Computed values

LDA gives MoCoNiCu (space group I-4m2) (+2.25% shear strain between [110] and [001]) a near-Fermi-level density of states (DOS, window half-width ≈ 0.2 eV) of 0.805 states/eV per atom and a ⟨vF⟩ of 2.768 10⁵ m/s.
PBE gives alpha-titanium (remark: doubtful: it includes the strain energy of another functional's geometry) an energy relative to the P6/mmm phase of 4.85 meV per atom.
In the lab, TaSi2 (P6422) shows a volume of 14.47 Å³/atom (diffraction). r2SCAN gives tantalum disilicide (space group Fddd) a mean atomic volume of 14.6 Å³/atom.
PBEsol predicts that Hf3Sr4O10 (space group I4/mmm) (lattice parameters set to Sr4Ti3O10 values) has a calculated Eg of 3.78 eV.
HSE06@PBE gives Al3In3AsSb5 (space group Pmm2) a calculated Eg (direct) of 0.930 eV.
GFN1-xTB (tight binding) predicts that NbSi5C6 (space group P3m1) has a lowest zone-center optical phonon frequency (negative if imaginary) of 76.06 cm-1.
SCAN predicts that CoNi3Ge2Si2 (space group P4mm) has a near-Fermi-level density of states (DOS, window half-width ≈ 0.2 eV) of 0.194 states/eV per atom.
vdW-DF-C09 predicts that SnBaO2 (space group P4/nmm) has a lowest zone-center optical phonon frequency (negative if imaginary) of -130.5 cm-1.
PBEsol predicts that Si5Ge2Sn3 (space group R3m) (-3% biaxial strain in the (0001) plane) has a strain along the (0001) plane normal of 2.326 %.
PBE predicts that Al2CuRbO4 (space group P-6m2) (pressure: 9 GPa) has a near-Fermi-level density of states (DOS, window half-width ≈ 0.2 eV) of 0.151 states/eV per atom.
PBE gives CuSiN2 (space group I-42d) (pressure: 2.5 GPa) a largest on-site spin moment of 0.499 μB.
PET-OMat-S (machine-learned potential) predicts that MoW2Si6 (space group C222) has a K0 of 207 GPa.
RPBE gives InAg (space group P-6m2) (ε_[11-20] = +1.5%, uniaxial) a lowest zone-center optical phonon frequency (negative if imaginary) of 59.69 cm-1.
PBE+D3(BJ) gives WVS2Se2 (space group P3m1) (+1% biaxial strain in the (0001) plane) a mean atomic volume of 18.5 Å³/atom.
r²SCAN+rVV10 predicts that Ge3C (space group P3m1) has a near-Fermi-level density of states (DOS, window half-width ≈ 0.2 eV) of 0.156 states/eV per atom and a ⟨vF⟩ of 4.452 10⁵ m/s.
Experimentally, AuZr2 (I4/mmm) has a volume of 20.52 Å³/atom (diffraction). r2SCAN predicts that AuZr2 (space group I4/mmm) has a mean atomic volume of 21.1 Å³/atom.